Computed values

Cu₂Ba₂AsSbF₂ [P4mm, No. 99], under biaxial strain of -2.4% in the (001) plane
functional: GGA-PBEsol
density of states within about 0.2 eV of the Fermi level: 0.396 states/eV per atom
mean in-plane stress, positive in tension: -1.814 GPa

Nb5Te2 [I4/mmm]
functional: rVV10
remark: without LO-TO splitting
highest zone-center phonon: 226 cm⁻¹

Ga₂B₄N₅Sb [P3m1, No. 156]
functional: OFR2
density of states within about 0.4 eV of the Fermi level: 0.183 states/eV per atom

beta-indium monoselenide, under biaxial strain of +2% in the (0001) plane
functional: LDA (VWN)
theoretical band gap: 0.00 eV
observed: unstrained InSe (P63/mmc): band gap = 1.34 eV (12 K, photoluminescence)

Bi7SbSe12 [Pm], on the lattice of Bi7SbS12
functional: HSE06+D3(BJ)
theoretical band gap: 1.22 eV

lithium tetraselenophosphate [Pmn2₁, No. 31]
functional: GGA-PBEsol
electron effective mass: 0.63 electron masses

AlGa₂YN₄ [I4̄, No. 82]
functional: r²SCAN
theoretical band gap: 2.46 eV

AuAg₂Sb₄ [C2/m, No. 12], under biaxial strain of +1% in the (001) plane
functional: GGA-PBEsol
volume: 24.4 Å³ per atom

InZnPd₄Sc₂ [R3̄m, No. 166]
functional: vdW-DF-cx
density of states within about 0.2 eV of the Fermi level: 0.543 states/eV per atom

CrNb₂Ti₂N₅ [R3̄m, No. 166], R3̄m chemical order, 43% hetero-pairs
functional: GGA-PBEsol
density: 6.980 g/cm³
mean distance to the nearest neighbour: 2.103 Å
lattice constant a: 3.012 Å
lattice constant c: 73.34 Å

Mn₂GeAl [P4/mmm, No. 123]
functional: PBEsol+DMFT
largest lasting moment of a d shell in the paramagnet: 1.234 μB
largest instantaneous moment of a d shell: 2.231 μB
mass enhancement of the quasiparticles: 2.527

AlZr₂O₅ [Cmcm, No. 63]
functional: MACE-MPA-0 (machine-learned potential)
formation energy: -3.21 eV per atom

ZrPt₃TeSe₇ [P3m1, No. 156], at 1 GPa
functional: GFN1-xTB (tight binding)
remark: doubtful: it relaxed to a cell whose proportions differ from the given one's by over 8%
volume: 19.9 Å³ per atom

Rh2CoPb [I4/mmm], +4.5% shear strain between [001] and [100]
functional: r²SCAN
magnetic moment: 0.62 μB per atom

Ba2SrCu3As3 [R32], R32 order with 58% unlike pairs
functional: r²SCAN
density of states within about 0.4 eV of the Fermi level: 0.220 states/eV per atom
energy relative to the R32 order with 67% unlike pairs: -1.613 meV/atom

InSnBi [P-43m], on the lattice of AuSnBi
functional: r²SCAN
remark: doubtful
density of states within about 0.4 eV of the Fermi level: 0.486 states/eV per atom

SrCa3Po4 [Pm-3m], +1.5% biaxial strain in the (110) plane, other dimensions held
functional: HSE06
theoretical band gap: 2.17 eV

In₂Mg₃Ge₃ [Immm, No. 71]
functional: WC
density of states within about 0.2 eV of the Fermi level: 0.394 states/eV per atom

carbon monoxide [Pnma, No. 62]
functional: HSE06+D3
theoretical band gap: 7.62 eV

Ba2IrPdO6 [Fm-3m]
functional: GGA-PBEsol
remark: doubtful
formation energy: -1.57 eV per atom

HfInTe2 [R-3m]
functional: r²SCAN
density: 6.766 g/cm³
mean distance to the nearest neighbour: 2.982 Å
lattice constant a: 3.905 Å
lattice constant c: 30.58 Å
mean distance from the Te site to its 3 nearest neighbours: 2.867 Å

RuCo₂Si₂ [R3m, No. 160], in the unit cell of Co₂NiSi₂
functional: r²SCAN
magnetic moment: 0.30 μB per atom

CaBa₂Sb₂ [P3̄m1, No. 164]
functional: PET-OMat-S (machine-learned potential)
volume: 41.8 Å³ per atom

Cd₄Mg₄Te₃SSe₄ [P1, No. 1], in the unit cell of Mg₄Pb₄Te₃SSe₄
functional: r²SCAN
theoretical smallest direct gap: 1.398 eV

IrAl₃Mo₁₂ [Fm3̄, No. 202]
functional: GGA-PBEsol
volume: 15.0 Å³ per atom

Au₄Pt₂Ca [I4/mmm, No. 139], ε_[110] = -2.4%, uniaxial
functional: PET-OMat-S (machine-learned potential)
volume: 18.8 Å³ per atom

Ru4CoPtAl6 [P4/mmm], +1% biaxial strain in the (001) plane
functional: GGA-PBEsol
theoretical band gap: 0.00 eV

Sn₄InNi₂Au [P3̄m1, No. 164]
functional: GGA-PBEsol
density of states within about 0.2 eV of the Fermi level: 0.410 states/eV per atom
shear modulus (Hill average): 37.88 GPa
Young's modulus (Hill average): 99.67 GPa
elastic constant C11: 139.5 GPa
elastic constant C12: 69.43 GPa
elastic constant C13: 57.67 GPa

AlGaCu₂Te₂Se₂ [C2, No. 5]
functional: GGA-PBEsol
formation energy: -0.38 eV per atom

CuLi₈ [I4/mmm, No. 139]
functional: LDA
remark: doubtful: it includes the strain energy of another functional's geometry
formation energy: 0.03 eV per atom

Pd₃Te₈ [R3̄, No. 148], ε_[0001] = +2.4%, uniaxial
functional: rSCAN
density of states within about 0.4 eV of the Fermi level: 0.515 states/eV per atom

FeNaCs₂Br₆ [Fm3̄m, No. 225]
functional: HSE06
remark: not the ground state
largest spin moment on one atom: 4.036 μB